Calculated properties

compound	symmetry	theory	E$_{f}$ [eV/atom]	experiment
B2 ScIr	Pm-3m	HSE	-1.20	formation enthalpy -180 kJ/mol (give or take 0.031, by direct synthesis calorimetry)
barium nickel tungstate	Fm-3m, cubic	PBE+U	-2.53	-
bismuth iron molybdate	C2/c, monoclinic	revPBE	-1.50	-
rocksalt rubidium hydride	-	GGA-PBEsol	-0.18	formation enthalpy -52.3 kJ/mol (powder, tabulated standard enthalpy of formation)